Calculated properties

| Crystal | Space group | System | Theory | Remark | Result | experimental value |
|---|---|---|---|---|---|---|
| AgNi4La | No. 216 | - | PBEsol+SOC | - | average DOS within approximately ±0.2 eV of the Fermi level 1.100 states/eV per atom | - |
| CuCo4Ru2 | No. 160 | - | DFT (PBEsol) | - | E_f 0.19 eV/atom | - |
| zirconium trisulphide (ZrS3) | No. 11 | under +4.5% shear between [001] and [010] | HSE06+D3 | - | calculated band gap 1.97 eV | unstrained ZrS3 (monoclinic, P21/m): optical gap = 2.17 eV (single crystal, optical transmission) |
| ilmenite-type ZnTiO3 | R-3 | +1% uniaxial strain along [0001], other dimensions held | hybrid DFT (HSE06) | - | calculated band gap 4.82 eV | unstrained ZnTiO3 (R-3): band gap = 3.06 eV |
| Au3Pt5 | No. 166 | - | DFT (r2SCAN) | - | mean atomic volume 16.1 Å3/atom | - |
| K2NiF4-type dirubidium manganese tetrafluoride | - | - | SevenNet-0 (machine-learned potential) | - | mean atomic volume 18.8 Å3/atom | - |
| PbPd7P2 | No. 139 | - | rSCAN | - | calculated band gap 0.00 eV | - |
| Co2LiSbSe4 | No. 121 | biaxially strained by -0.5% in the (001) plane | DFT (PBEsol) | - | average DOS within approximately ±0.2 eV of the Fermi level 0.827 states/eV per atom; strain energy Es 0.114 meV per atom; mean in-plane normal stress in the tension-positive convention -0.189 GPa | - |
| Zn4NiZr5 | No. 123 | biaxially strained by +0.8% in the (001) plane | DFT (PBEsol) | doubtful: the average over energy may be far from the value at the Fermi level itself, and can even change the other way | average DOS within approximately ±0.2 eV of the Fermi level 0.753 states/eV per atom | - |
| Pd2LaBaP2 | No. 164 | biaxially strained by -1.2% in the (0001) plane | SevenNet-l3i5 (machine-learned potential) | - | mean atomic volume 22.8 Å3/atom | - |
| Al3CuLiNiY3 | No. 190 | - | DFT-LDA | - | average DOS within approximately ±0.4 eV of the Fermi level 0.801 states/eV per atom | - |
| Ti5Cu6Al | Immm | +1.6% biaxial strain in the (010) plane | CHGNet 0.3.0 (machine-learned potential) | - | mean atomic volume 14.3 Å3/atom | - |
| vanadium(II) oxide (VO) | No. 119 | - | HISS | - | calculated band gap 0.00 eV | - |
| RhPt3 | Pmmn | - | DFT (PBEsol) | - | average DOS within approximately ±0.2 eV of the Fermi level 1.994 states/eV per atom; modulus of rigidity (Hill average) 80.00 GPa; Young's modulus (Voigt–Reuss–Hill average) 219.5 GPa; polycrystalline Poisson's ratio ν (Hill average) 0.372; polycrystalline longitudinal sound velocity 4.496 km/s; speed of sound (shear waves, polycrystal) 2.032 km/s | RhPt3 (alloy, Fm-3m): Young's modulus = 201.3 GPa (compiled from Darling) |
| Pt3Au | Cmmm | - | r²SCAN-L | - | average DOS within approximately ±0.2 eV of the Fermi level 1.218 states/eV per atom; mean carrier speed at the Fermi energy 3.755 10⁵ m/s | - |
| GaAl4BP6 | Cm | +2% uniaxial strain along [010] | MACE-MPA-0 (machine-learned potential) | - | strain energy Es 2.637 meV per atom; uniaxial stress (tension positive) 2.162 GPa | - |
| MnFePt2Ni4 | Pmm2 | - | PET-OMat-S (machine-learned potential) | without LO-TO splitting | ω_max(Γ) 256 1/cm | - |
| Co8Ni | I4/mmm | - | DFT (r2SCAN) | - | mean atomic volume 10.8 Å3/atom | - |
| LuGaO3 | No. 160 | - | DFT-LDA | - | mean atomic volume 12.2 Å3/atom | - |
| Ti2CaO4 | No. 63 | biaxially strained by +0.5% in the (001) plane | DFT (r2SCAN) | - | average DOS within approximately ±0.4 eV of the Fermi level 0.428 states/eV per atom; strain energy Es 0.570 meV per atom; mean in-plane normal stress in the tension-positive convention 1.719 GPa | - |
| C6I2N4Te2 | P21/c | at 6 GPa | DFT (r2SCAN) | - | average DOS within approximately ±0.4 eV of the Fermi level 0.177 states/eV per atom | - |
| Ni2Co3 | No. 123 | - | PBEsol+SOC | - | average DOS within approximately ±0.2 eV of the Fermi level 1.139 states/eV per atom; maximum spin magnetic moment on a single atom 1.700 μ_B; maximum magnitude of the site-projected orbital moment 0.087 μ_B | - |
| Ni5GaP | P4/mmm | - | MACE-MPA-0 (machine-learned potential) | - | softest optical mode frequency at q = 0 (negative if unstable) 126.0 1/cm | - |
| NbCo3NiAg | Cc | - | MACE-MPA-0 (machine-learned potential) | - | E_f -0.02 eV/atom | - |
| Sn4AuPd5 | No. 71 | - | DFT (PBEsol) | - | mean atomic volume 18.8 Å3/atom | - |
| C18H18Br2N2O2 | No. 2 | at a pressure of 2 GPa | mTASK | - | harmonic mean of the directional hole effective masses 2.321 m₀ | - |
| MgBa2N6Si6O6 | No. 148 | - | DFT (r2SCAN) | - | E_f -2.02 eV/atom | - |
| AgNa2RbO2 | No. 139 | fixed CsNa2AgO2 cell | DFT (PBEsol) | - | average nearest-neighbor distance 2.309 Å; average distance from the Rb site to its 14 nearest neighbors 3.358 Å | - |
| In7P4As3 | No. 160 | ordered R3m structure with 29% unlike-atom pairs | DFT (r2SCAN) | - | calculated smallest valence-to-conduction band gap at the same k-point 0.484 eV | - |
| WC-type zirconium monotelluride | - | ε = +2.4% along [11-20], all other strain components zero | LAK | - | average DOS within approximately ±0.2 eV of the Fermi level 0.139 states/eV per atom | - |
| PdNiCa2O6 | No. 146 | - | PET-OMat-S (machine-learned potential) | - | softest optical mode frequency at q = 0 (negative if unstable) 179.9 1/cm | - |
| In2Sc2SbTe3 | No. 44 | - | PET-OMat-S (machine-learned potential) | without LO-TO splitting | ω_max(Γ) 180 1/cm | - |